GGA-PBEsol run on B2 AuMg [#221] (remark: without LO-TO splitting) finished: highest Γ-point phonon frequency = 206 cm⁻¹
MACE-MPA-0 (machine-learned potential) run on TlCsGe2Cl6 [#123] (remark: without LO-TO splitting) finished: highest Γ-point phonon frequency = 264 cm⁻¹
Stillinger-Weber (force field) run on Hg5Cd2Se7 [#160] (remark: without LO-TO splitting) finished: highest Γ-point phonon frequency = 248 cm⁻¹
SevenNet-0 (machine-learned potential) run on MoWO6 [#90] (remark: without LO-TO splitting) finished: highest Γ-point phonon frequency = 1035 cm⁻¹
GGA-PBE run on rocksalt CrN [#225] (remark: not the ground state; without LO-TO splitting) finished: highest Γ-point phonon frequency = 224 cm⁻¹ [observed: CrN (Fm-3m): highest zone-centre phonon 403 cm⁻¹ (film, 300 K, far-infrared ellipsometry)]
PBEsol+D3(BJ) run on CdI2-type SnSe2, -1% biaxial strain in the (0001) plane (remark: without LO-TO splitting) finished: highest Γ-point phonon frequency = 250 cm⁻¹
SevenNet-0 (machine-learned potential) run on PbSi7C8 [#156] (remark: without LO-TO splitting) finished: highest Γ-point phonon frequency = 844 cm⁻¹
SCC-DFTB (tight binding) run on hexagonal diamond Si [#194], -0.75% biaxial strain in the (0001) plane (remark: without LO-TO splitting) finished: highest Γ-point phonon frequency = 512 cm⁻¹ [observed: unstrained Si (4-layer polytype, P63/mmc): highest zone-centre phonon 516 cm⁻¹ (powder, Raman at room temperature)]
rigid-ion Morse (force field) run on SnTi2O6 [#21] (remark: without LO-TO splitting) finished: highest Γ-point phonon frequency = 947 cm⁻¹
PET-MAD-S 1.6 (machine-learned potential) run on Y2Ga3Sb5 [#44] (remark: doubtful: it relaxed to a cell whose proportions differ from the given one's by over 8%; without LO-TO splitting) finished: highest Γ-point phonon frequency = 236 cm⁻¹
MACE-MPA-0 (machine-learned potential) run on CaIn2Si2 [P4mm] (remark: without LO-TO splitting) finished: highest Γ-point phonon frequency = 245 cm⁻¹
GGA-PBE run on PdSr4O6 [#167] (remark: without LO-TO splitting) finished: highest Γ-point phonon frequency = 501 cm⁻¹
GFN1-xTB (tight binding) run on Ge2SiC [#187], at 1 GPa (remark: without LO-TO splitting) finished: highest Γ-point phonon frequency = 556 cm⁻¹
r²SCAN run on CdZn3S2Se2 [R3m], +1.2% biaxial strain in the (11-20) plane (remark: without LO-TO splitting) finished: highest Γ-point phonon frequency = 326 cm⁻¹
GGA-PBEsol run on cubic perovskite SnBaO3, started as Amm2 (remark: without LO-TO splitting) finished: highest Γ-point phonon frequency = 605 cm⁻¹ [observed: highest zone-centre phonon 723 cm⁻¹ (cubic perovskite, single crystal, LO3 mode, flux-grown, far-IR spectroscopy)]
PET-OMat-S+D3(BJ) (machine-learned potential) run on NbLiO3 [#12] (remark: without LO-TO splitting) finished: highest Γ-point phonon frequency = 737 cm⁻¹ [observed: NbLiO3 (R-3): highest zone-centre phonon 738 cm⁻¹ (powder, Raman scattering)]
r²SCAN run on Al2PAs [#156], -2% biaxial strain in the (0001) plane (remark: without LO-TO splitting) finished: highest Γ-point phonon frequency = 480 cm⁻¹
GGA-PBEsol run on Ga2AsCl [Pmn21], +1% biaxial strain in the (001) plane (remark: without LO-TO splitting) finished: highest Γ-point phonon frequency = 289 cm⁻¹
rigid-ion Morse (force field) run on rutile-type ZrO2 [P42/mnm] (remark: without LO-TO splitting) finished: highest Γ-point phonon frequency = 929 cm⁻¹ [observed: ZrO2 (monoclinic, P21/c): highest zone-centre phonon 753 cm⁻¹ (powder, Raman spectroscopy)]
GFN1-xTB (tight binding) run on AlGa2In2P5 [#160] (remark: without LO-TO splitting) finished: highest Γ-point phonon frequency = 390 cm⁻¹
PET-OMat-S (machine-learned potential) run on cubic PbTiO3 [Pm-3m], at 4 GPa (remark: without LO-TO splitting) finished: highest Γ-point phonon frequency = 483 cm⁻¹ [observed: PbTiO3 (tetragonal, P4mm) at ambient pressure: highest zone-centre phonon 794 cm⁻¹ (single crystal, A1(LO3) mode, Raman)]
PET-OMat-S (machine-learned potential) run on antiperovskite AlFe3C (remark: without LO-TO splitting) finished: highest Γ-point phonon frequency = 681 cm⁻¹
SevenNet-l3i5 (machine-learned potential) run on PdTiSi [#22] (remark: without LO-TO splitting) finished: highest Γ-point phonon frequency = 325 cm⁻¹
GGA-PBEsol run on wurtzite ZnTe (remark: without LO-TO splitting) finished: highest Γ-point phonon frequency = 184 cm⁻¹ [observed: ZnTe (zinc blende, F-43m): highest zone-centre phonon 177 cm⁻¹ (single crystal, 300 K, off-resonance Raman)]
GGA-PBEsol run on c-BAs (remark: without LO-TO splitting) finished: highest Γ-point phonon frequency = 695 cm⁻¹ [observed: highest zone-centre phonon 698 cm⁻¹ (zinc blende, single crystal, 294 K, Raman spectroscopy)]
DFT-LDA run on Al2PSb [#166] (remark: without LO-TO splitting) finished: highest Γ-point phonon frequency = 313 cm⁻¹
PET-MAD-S 1.6 (machine-learned potential) run on Li2PdCd [Fm-3m], on the lattice of Li2PdAg (remark: without LO-TO splitting) finished: highest Γ-point phonon frequency = 442 cm⁻¹
MACE-MPA-0 (machine-learned potential) run on LuYSi2O7 [#12] (remark: without LO-TO splitting) finished: highest Γ-point phonon frequency = 1050 cm⁻¹
MACE-MPA-0 (machine-learned potential) run on TaVC [P-3m1] (remark: without LO-TO splitting) finished: highest Γ-point phonon frequency = 557 cm⁻¹
GGA-PBEsol run on AlBN2 [#160], -2% biaxial strain in the (0001) plane (remark: without LO-TO splitting) finished: highest Γ-point phonon frequency = 1029 cm⁻¹
MACE-MPA-0 (machine-learned potential) run on Ni3Co3Fe2 [#99] (remark: without LO-TO splitting) finished: highest Γ-point phonon frequency = 247 cm⁻¹
SevenNet-0 (machine-learned potential) run on TiW2ZrSi4 [#25] (remark: without LO-TO splitting) finished: highest Γ-point phonon frequency = 435 cm⁻¹